First-principles data

| Formula | Symmetry | Case | Theory | Remark | Result | measured |
|---|---|---|---|---|---|---|
| Si4TaW | P4/mmm | - | rev-vdW-DF2 | - | N(E) within ~0.2 eV of EF 0.218 states/eV per atom | - |
| AgAl2Cu | R3m | - | GGA-PBEsol | - | N(E) within ~0.2 eV of EF 0.277 states/eV per atom; Fermi velocity averaged over the Fermi surface 9.065 10⁵ m/s; Voigt–Reuss–Hill shear modulus 42.22 GPa; Hill-averaged Young's modulus 112.2 GPa; elastic stiffness c11 151.4 GPa; elastic stiffness c12 87.33 GPa | - |
| rock-salt LaTe | - | (111) plane strained biaxially by -3% | GGA-PBE | - | N(E) within ~0.2 eV of EF 0.555 states/eV per atom; Fermi velocity averaged over the Fermi surface 7.849 10⁵ m/s; mean in-plane stress σ∥ (positive = tensile) -1.081 GPa | - |
| C15 ScAl2 | Fd-3m | - | r²SCAN | - | N(E) within ~0.2 eV of EF 0.556 states/eV per atom | - |
| AgAuIn | F-43m | - | r²SCAN | - | N(E) within ~0.2 eV of EF 0.385 states/eV per atom; Fermi velocity averaged over the Fermi surface 11.37 10⁵ m/s | - |
| AlCTi2 MAX phase | - | - | r²SCAN | - | N(E) within ~0.2 eV of EF 0.333 states/eV per atom | - |
| fluorite-type H2La | Fm-3m | - | GGA-PBE | - | N(E) within ~0.2 eV of EF 0.313 states/eV per atom; Fermi velocity averaged over the Fermi surface 5.190 10⁵ m/s | - |
| hcp Zn | P63/mmc | - | GGA-PBEsol | - | N(E) within ~0.2 eV of EF 0.175 states/eV per atom; direction-averaged Drude plasma frequency 9.268 eV; in-plane Drude plasma frequency 8.532 eV; bare c-axis plasma frequency ωp,c 10.59 eV; orientationally averaged ρλ figure of merit 9.100 10⁻¹⁶ Ω m²; basal-plane resistivity scaling figure of merit (ρ0λ) 10.37 10⁻¹⁶ Ω m² | plasma energy 10.01 eV, plasma energy 10 eV |
| GeSn2 | Fm-3m | - | GGA-PBEsol | - | N(E) within ~0.2 eV of EF 0.397 states/eV per atom; Fermi velocity averaged over the Fermi surface 9.580 10⁵ m/s | - |
| B2 CoAl | Pm-3m | - | GGA-PBE | - | N(E) within ~0.2 eV of EF 0.441 states/eV per atom; Fermi velocity averaged over the Fermi surface 3.128 10⁵ m/s; Voigt–Reuss–Hill shear modulus 109.3 GPa; Hill-averaged Young's modulus 272.5 GPa; elastic stiffness c11 279.4 GPa; elastic stiffness c12 129.5 GPa | Young's modulus 294 GPa (B2) |
| rock-salt CHf | Fm-3m | - | r²SCAN | - | N(E) within ~0.2 eV of EF 0.121 states/eV per atom; direction-averaged Drude plasma frequency 3.670 eV; orientationally averaged ρλ figure of merit 27.97 10⁻¹⁶ Ω m² | - |
| CNNbTi | P4/mmm | - | GGA-PBEsol | - | N(E) within ~0.2 eV of EF 0.363 states/eV per atom; Fermi velocity averaged over the Fermi surface 7.518 10⁵ m/s; Voigt–Reuss–Hill shear modulus 199.1 GPa; Hill-averaged Young's modulus 491.4 GPa; elastic stiffness c11 556.0 GPa; elastic stiffness c12 236.3 GPa | CNNbTi (alloy, Fm-3m): Young's modulus 460 GPa (sound velocity) |
| CdSe | P63/mmc | - | GGA-PBE | doubtful | N(E) within ~0.2 eV of EF 0.020 states/eV per atom | - |
| Ge2Ru2Y | I4/mmm | - | GGA-PBEsol | - | N(E) within ~0.2 eV of EF 0.565 states/eV per atom; Voigt–Reuss–Hill shear modulus 61.92 GPa; Hill-averaged Young's modulus 163.1 GPa; elastic stiffness c11 222.2 GPa; elastic stiffness c12 103.4 GPa; elastic stiffness c13 116.5 GPa | - |
| CaZn2Sb2 | P-3m1 | +1% biaxial strain in the (0001) plane | GGA-PBEsol | doubtful | N(E) within ~0.2 eV of EF 0.057 states/eV per atom | - |
| NaSe2Ti | R-3m | - | LDA | - | N(E) within ~0.2 eV of EF 0.658 states/eV per atom; Fermi velocity averaged over the Fermi surface 2.944 10⁵ m/s; maximum local spin moment 0.000 μB | - |
| N4W3Zr | Pm-3m | - | PW91 | doubtful | N(E) within ~0.2 eV of EF 0.587 states/eV per atom | - |
| L12 GeNi3 | Pm-3m | P = 8 GPa | GGA-PBEsol | doubtful | N(E) within ~0.2 eV of EF 0.458 states/eV per atom | - |
| AlB2-type ZrB2 | P6/mmm | - | GGA-PBEsol | - | N(E) within ~0.2 eV of EF 0.102 states/eV per atom; direction-averaged Drude plasma frequency 4.431 eV; in-plane Drude plasma frequency 4.524 eV; bare c-axis plasma frequency ωp,c 4.240 eV; orientationally averaged ρλ figure of merit 23.04 10⁻¹⁶ Ω m²; basal-plane resistivity scaling figure of merit (ρ0λ) 21.98 10⁻¹⁶ Ω m² | - |
| B2 MgAg | Pm-3m | +3% biaxial strain in the (001) plane | PBE+D3(BJ) | - | N(E) within ~0.2 eV of EF 0.281 states/eV per atom; Fermi velocity averaged over the Fermi surface 12.65 10⁵ m/s; direction-averaged Drude plasma frequency 8.517 eV; in-plane Drude plasma frequency 8.536 eV; bare c-axis plasma frequency ωp,c 8.479 eV; orientationally averaged ρλ figure of merit 9.067 10⁻¹⁶ Ω m² | - |
| ordered Ti0.5Hf0.5C | P4/mmm | - | GGA-PBE | - | N(E) within ~0.2 eV of EF 0.149 states/eV per atom | - |
| C2TiV | R-3m | - | GGA-PBEsol | - | N(E) within ~0.2 eV of EF 0.401 states/eV per atom; Fermi velocity averaged over the Fermi surface 4.222 10⁵ m/s | - |
| NaCl-type AsSn | - | [001] axis strained uniaxially by -1% | PBEsol+SOC | - | N(E) within ~0.2 eV of EF 0.309 states/eV per atom; Fermi velocity averaged over the Fermi surface 15.03 10⁵ m/s | - |
| B2 PdCu | Pm-3m | -2% uniaxial strain along [110] | GGA-PBEsol | doubtful | N(E) within ~0.2 eV of EF 0.724 states/eV per atom | - |
| fluorite-type PtGa2 | Fm-3m | - | rSCAN | - | N(E) within ~0.2 eV of EF 0.356 states/eV per atom; Fermi velocity averaged over the Fermi surface 11.32 10⁵ m/s | - |
| Be | P63/mmc | at 10 GPa | LDA | - | N(E) within ~0.2 eV of EF 0.056 states/eV per atom; direction-averaged Drude plasma frequency 5.753 eV; in-plane Drude plasma frequency 6.162 eV; bare c-axis plasma frequency ωp,c 4.830 eV; orientationally averaged ρλ figure of merit 18.91 10⁻¹⁶ Ω m²; basal-plane resistivity scaling figure of merit (ρ0λ) 16.82 10⁻¹⁶ Ω m² | - |
| NiAs-type PtSn | P63/mmc | - | revPBE | - | N(E) within ~0.2 eV of EF 0.356 states/eV per atom; Fermi velocity averaged over the Fermi surface 10.59 10⁵ m/s | - |
| LaAgSb2 | P4/nmm | at 8 GPa | LDA | - | N(E) within ~0.2 eV of EF 0.269 states/eV per atom | - |
| B2 IrAl | Pm-3m | - | r²SCAN | doubtful | N(E) within ~0.2 eV of EF 0.214 states/eV per atom; Fermi velocity averaged over the Fermi surface 4.228 10⁵ m/s | - |
| WMo3 | P4/mmm | - | GGA-PBEsol | - | N(E) within ~0.2 eV of EF 0.570 states/eV per atom; Fermi velocity averaged over the Fermi surface 6.071 10⁵ m/s; direction-averaged Drude plasma frequency 8.262 eV; in-plane Drude plasma frequency 8.254 eV; bare c-axis plasma frequency ωp,c 8.278 eV; orientationally averaged ρλ figure of merit 6.443 10⁻¹⁶ Ω m² | - |
| AlB2-type B2Hf | P6/mmm | - | LDA | - | N(E) within ~0.2 eV of EF 0.099 states/eV per atom; Voigt–Reuss–Hill shear modulus 263.5 GPa; Hill-averaged Young's modulus 600.7 GPa; elastic stiffness c11 644.0 GPa; elastic stiffness c12 76.33 GPa; elastic stiffness c13 142.2 GPa | shear modulus 236 GPa (hexagonal, average shear modulus), Young's modulus 581 GPa (polycrystal, 97.2% dense, micro-indentation at 3 N) |
| CrB-type CaSi | - | P = 8 GPa | GGA-PBE | - | N(E) within ~0.2 eV of EF 0.443 states/eV per atom | - |